## Hf2Ti2O (P4/mmm)
AM05 results
cell volume per atom: 15.6 Å3/atom

## CaPb4Se2S3 (C2/m)
r²SCAN results
cell volume per atom: 27.2 Å3/atom

## HgSnAs2 (I-42d)
r²SCAN results
cell volume per atom: 28.5 Å3/atom

## TiMnTe4 (P-3m1), at a pressure of 1 GPa
r2SCAN+rVV10 results
cell volume per atom: 26.3 Å3/atom

## AuPt (Pmmn)
vdW-DF3-opt1 results
cell volume per atom: 16.2 Å3/atom

## Nb2Ru (P4/mmm)
HSE results
cell volume per atom: 16.3 Å3/atom

## ordered BaGaAlSe3.5S0.5 (Cm)
GGA-PBEsol results
cell volume per atom: 27.6 Å3/atom

## TiIrAl5 (P4/mmm)
SCAN results
cell volume per atom: 16.0 Å3/atom

## layered lithium cobalt oxide (R-3m)
PBEsol+U results
cell volume per atom: 7.8 Å3/atom
expt.: volume 8.06 Å³/atom (diffraction)

## ordered Ba2Zn2Si0.5Ge0.5Pb (Imm2)
GGA-PBEsol results
cell volume per atom: 29.1 Å3/atom

## Ti3Ag (P6_3/mmc)
SevenNet-l3i5 (machine-learned potential) results
remark: doubtful: it relaxed to a cell whose proportions differ from the given one's by over 8%
cell volume per atom: 17.1 Å3/atom
expt.: Ti3Ag (P4/mmm): volume 17.31 Å³/atom (diffraction)

## Sr3PbS4 (P4/mmm)
r²SCAN results
cell volume per atom: 27.4 Å3/atom

## zinc-blende gallium arsenide, (110)-plane biaxial strain: +1%
SevenNet-0+D3(BJ) (machine-learned potential) results
cell volume per atom: 23.2 Å3/atom
expt.: unstrained GaAs (F-43m): volume 22.59 Å³/atom (diffraction)

## Pd5Mg (Cmmm)
GGA-PBEsol results
cell volume per atom: 14.7 Å3/atom

## InSe (I4/mcm)
HSE results
cell volume per atom: 28.5 Å3/atom

## ordered Ba0.5Sr0.5ZnSi0.5Ge0.5 (P3m1)
GGA-PBEsol results
cell volume per atom: 24.8 Å3/atom